Within DFT-PBEsol, Mg2MnB6 [C2/m] (remark: doubtful: it includes the strain energy of another functional's geometry) is found to have an enthalpy of formation of -0.10 eV atom⁻¹. Fe5Co4Pd [P4/mmm] (biaxially strained by +2% in the (001) plane, cell otherwise fixed) was studied in vdW-DF-C09, where its magnetization M equals 2.15 μB/atom. Within DFT (LDA), AlGa2N3 [P3m1] is found to have a mass density of 5.353 g/cc, a mean NN distance of 1.904 angstrom, an a of 3.131 angstrom, a c-axis length of 15.24 angstrom and a mean bond length between the Al site and its 4 nearest neighbours of 1.893 angstrom. Within DFT (LDA), AuInO2 [P63/mmc] (+2.4% uniaxial strain along [11-20]) (remark: doubtful) is found to have a DOS within ~0.2 eV of EF of 0.062 states/eV per atom. Within revPBE, NiAuMg2 [P4/mmm] is found to have a DOS within ~0.2 eV of EF of 0.448 states/eV per atom and an average Fermi velocity of 6.681 10⁵ m/s. Within EAM (force field), PtNiCu2 [C2/m] is found to have a cell volume per atom of 11.7 Å3/atom. When RuTe2 (Pa-3) is measured, the highest zone-centre phonon is 247 cm⁻¹ (single crystal, 80 K, far-infrared reflectance peak). cubic ruthenium ditelluride was studied in PET-OMat-S (machine-learned potential) (remark: without LO-TO splitting), where its ω_max(Γ) equals 219 cm⁻¹. Bi2OTe2 [P4/nmm] (fixed Bi2OSe2 cell) was studied in PBE+D3(BJ), where its second-order elastic constant C11 equals 159.2 GPa, its second-order elastic constant C12 equals 112.0 GPa, its second-order elastic constant C13 equals 93.03 GPa, its second-order elastic constant C33 equals 87.94 GPa and its second-order elastic constant C44 equals 0.13 GPa.